C2H8NO6P (P21/c): calculated and measured properties

### Volume
| source | value | notes |
|---|---|---|
| r2SCAN+rVV10 | 8.43 Å³/atom | calculated |
| expt. | 8.77 Å³/atom | diffraction |